Calculated properties

Ba₂MnTeO₆ (space group I4/mmm, tetragonal) by r2SCAN (remark: not the ground state) → V/N 13.9 Å^3/atom [expt.: Ba2MnTeO6 (Fm-3m): volume 13.84 Å³/atom (100 K, diffraction)]
Cs₂CuAuI₆ (space group I4/mmm, tetragonal) by r2SCAN → V/N 41.3 Å^3/atom
Ta₂MoAl₈Ni (space group P3m1, trigonal) by r2SCAN → V/N 14.9 Å^3/atom
Ba₂AgAu₄Sb₃ (space group P-4m2, tetragonal), +2.25% [110] uniaxial strain by PBEsol → V/N 25.2 Å^3/atom
AgIn (space group Pm-3m) by TPSS → V/N 20.5 Å^3/atom
C₁₇H₁₅NO₄ (space group P1, triclinic), under 1.5 GPa by PET-OMat-S+D3(BJ) (machine-learned potential) → V/N 8.5 Å^3/atom [expt.: C17H15NO4 (P1) at ambient pressure: volume 10.02 Å³/atom (293 K, diffraction)]
GaInPAs (space group Pmm2, orthorhombic) by HSE06 → V/N 24.2 Å^3/atom
PdCuPTe₂ (space group Cmc2₁, orthorhombic) by PBEsol → V/N 21.3 Å^3/atom
body-centered cubic strontium by PBEsol+D3 → V/N 50.9 Å^3/atom [expt.: Sr (Fm-3m): volume 56.32 Å³/atom (diffraction)]
Ga2Se2Te (space group I41md), +1.5% biaxial strain in the (001) plane by HSE06 → V/N 30.0 Å^3/atom [expt.: unstrained Ga2Se2Te (I41md): volume 28.26 Å³/atom (diffraction)]
Co₆Ga₂Al (space group C2/m, monoclinic) by MACE-MPA-0 (machine-learned potential) → V/N 11.8 Å^3/atom
Hg₂Zn₃S₄Te (space group R3m, rhombohedral) by PBEsol → V/N 23.1 Å^3/atom
In₃GaS₄Te₂ (space group Cm, monoclinic) by PET-OMAD-S (machine-learned potential) → V/N 28.4 Å^3/atom
Ba₂YAgO₄ (space group P4/mmm, tetragonal), under 5 GPa by LDA → V/N 18.1 Å^3/atom
Co₃IrN (space group Pm-3m, cubic) by PET-OMat-S (machine-learned potential) → V/N 10.8 Å^3/atom
Sn₃GeSe₄ (space group P2/c, monoclinic) by rMS-RPBEl → V/N 26.1 Å^3/atom
Nb₂Co₂SiGe (space group P-4m2, tetragonal) by r2SCAN → V/N 14.9 Å^3/atom
Hf4Zr2FeAs2 (space group Amm2), -3% uniaxial strain along [010] by SOGGA → V/N 18.0 Å^3/atom
Na₂TiN₂ (space group P-3m1, trigonal) by HISS → V/N 15.1 Å^3/atom
Cs₃Au₂I (space group P4/mmm, tetragonal) by HSE06 → V/N 45.0 Å^3/atom
CsCl-type iron monoaluminide, -2% [110] uniaxial strain by SevenNet-l3i5 (machine-learned potential) → V/N 11.7 Å^3/atom [expt.: unstrained FeAl (Pm-3m): volume 12.32 Å³/atom (diffraction)]
ZrTi2V6 (space group C2/m) by PET-OMat-S (machine-learned potential) → V/N 15.3 Å^3/atom
V₃Ni (space group Pm-3n, cubic), -3% [111] uniaxial strain by r2SCAN → V/N 12.4 Å^3/atom
InAl₄N₂P₃ (space group R3m, rhombohedral), (0001) plane strained biaxially by +1% by PBEsol → V/N 17.4 Å^3/atom
MgCd2Hg2S5 (space group R3m), at 8 GPa by r2SCAN → V/N 22.6 Å^3/atom
In4B3P7 (space group Imm2) by PBEsol → V/N 18.4 Å^3/atom
wurtzite cadmium(II) sulfide (space group P6₃mc, hexagonal) by PBE0 → V/N 25.5 Å^3/atom [expt.: volume 25.12 Å³/atom (diffraction)]
CdAl₄P₄Te (space group R3m, rhombohedral) by r2SCAN → V/N 22.7 Å^3/atom
Ba₂PH (space group P4/nmm, tetragonal) by r2SCANh → V/N 27.5 Å^3/atom
Bi₂S₂Se (space group Pnnm, orthorhombic) by r2SCAN → V/N 30.1 Å^3/atom
Mg₂PbZn₂Te₅ (space group I-4m2, tetragonal) by r2SCAN → V/N 34.0 Å^3/atom
TiNbW₂Al₁₂ (space group Pmmm, orthorhombic), +1.5% [100] uniaxial strain by r2SCAN → V/N 15.3 Å^3/atom